Computed values

[r2SCAN+rVV10] Au3NbTe4 in P-43m: density ρ = 8.29 g cm⁻³, energy relative to competing phases = 1 meV atom⁻¹, E_coh per atom = 3.77 eV atom⁻¹
[r2SCAN] zircon-type ScAsO4 in I41/amd: computed band gap Eg = 4.70 eV
[r2SCAN] (015) W₂TiB₄ surface in Immm, no. 71: surface energy = 2.64 J m⁻²
[r2SCAN+rVV10] Zn₄Ca₄As₂Te₃Se₂ in P3̄m1, no. 164: computed smallest valence-to-conduction band separation at the same k-point = 0.74 eV
[r2SCAN] (101̄7) Co₂NaO₄ surface in R3̄m, no. 166: surface energy = 0.91 J m⁻²
[r2SCAN] VAg₂CsSe₃S in P1, no. 1: mean atomic volume = 32.5 Å^3/atom
[r2SCAN+rVV10] Ba₂KGe₃SbSe in Fmm2, no. 42: formation energy per atom = -0.95 eV atom⁻¹
[r2SCAN+U] rutile HfO₂: mean atomic volume = 12.6 Å^3/atom [measured: HfO2 (P21/c): volume = 11.53 Å³/atom (diffraction)]
[r2SCAN+rVV10] ReBr₄ in C2/m, no. 12: mean atomic volume = 26.7 Å^3/atom
[r2SCAN] (011) Lu₈O₁₁ surface in Cc, no. 9: surface energy = 1.10 J m⁻²
[r2SCAN+rVV10] Zr₄CsSi₄Te₄ in Cmmm, no. 65: incompressibility = 44 GPa
[r2SCAN] Si₂P₂H₇ in P1̄, no. 2: density ρ = 1.23 g cm⁻³, energy relative to competing phases = 61 meV atom⁻¹, E_coh per atom = 2.96 eV atom⁻¹
[revTPSS] Pd₄SrNaSi₄ in P4/mmm, no. 123: net magnetization = 0.00 Bohr magnetons per atom
[r2SCAN] Mo₂SnK₂O₈ in P1, no. 1: stabilisation energy of the self-trapped hole relative to the delocalised hole = 1.06 eV, energy of the self-trapped hole level above the valence band maximum = 2.33 eV
[G0W0 with spin-orbit coupling] Bi₁₁TlO₆F₂₄ in P1, no. 1: computed band gap Eg = 4.74 eV
[r2SCAN] V₄Ti₂N₅ in Cmmm, no. 65: computed band gap Eg = 0.00 eV
[r2SCAN] (110) NiP surface in Cmcm, no. 63 (remark: on (110), next to Ni): dissociative adsorption barrier of gas-phase H₂ (r2SCAN) = 0.67 eV, r²SCAN transition state energy for dissociative chemisorption of H₂ = 0.67 eV
[HSE06] UGdLaO₆ in C2/m, no. 12: computed band gap Eg = 3.16 eV
[G0W0 with spin-orbit coupling] Al₅LiTe₄ in I4̄, no. 82: computed band gap Eg = 2.12 eV
[RPBE] MoCoIr2 in Cmcm, (010) surface: RPBE adsorption energy of H = -0.57 eV, OH adsorption energy using the revised PBE functional of Hammer, Hansen and Nørskov = -0.11 eV, difference in adsorption energy (H minus OH) calculated with the RPBE functional = -0.46 eV
[r2SCAN+rVV10] Ba₂CBi in P1, no. 1: computed smallest valence-to-conduction band separation at the same k-point = 1.01 eV
[r2SCAN+rVV10] As₆S₅ in P1, no. 1: density ρ = 3.60 g cm⁻³, energy relative to competing phases = 23 meV atom⁻¹, E_coh per atom = 3.19 eV atom⁻¹
[r2SCAN] Ga₇Ni₈Mn in Pmmm, no. 47: shear modulus of elasticity = 47 GPa, E = 129 GPa
[r2SCAN+rVV10] In₂CaS₄ in Fddd, no. 70: density ρ = 3.91 g cm⁻³, energy relative to competing phases = 32 meV atom⁻¹, E_coh per atom = 4.06 eV atom⁻¹ [measured: In2CaS4 (spinel, Fd-3m): density = 4.198 g/cm³ (X-ray density)]
[r2SCAN] (101) PtGe₃O₈ surface in P4̄2₁m, no. 113: surface energy = 1.34 J m⁻²
[r2SCAN] LiSbO₂ in C2/c, no. 15: formation energy per atom = -1.71 eV atom⁻¹
[r2SCAN+U] (100) TaTi₅AlMnO₁₆ surface in Cmm2, no. 35, on: cation (remark: with the H2O split): energy of adsorption of H₂O at a metal or metalloid ion site = -1.30 eV
[r2SCAN] (001) Ir₅Si₄ surface in P1̄, no. 2: vacuum work function = 4.87 eV
[r2SCAN] chalcopyrite LiGaTe2 in I-42d: shear modulus of elasticity = 15 GPa, E = 37 GPa
[r2SCAN] Ni₆HfSi₄ in P6̄m2, no. 187: shear modulus of elasticity = 84 GPa, E = 222 GPa
[PBEsol] TaThC₂ in Pnma, no. 62: incompressibility = 218 GPa
[r2SCAN] Pb₄Au₂Ca₅ in Pbam, no. 55: density ρ = 7.87 g cm⁻³, energy relative to competing phases = 5 meV atom⁻¹, E_coh per atom = 3.30 eV atom⁻¹, D(EF) = 0.46 per eV per atom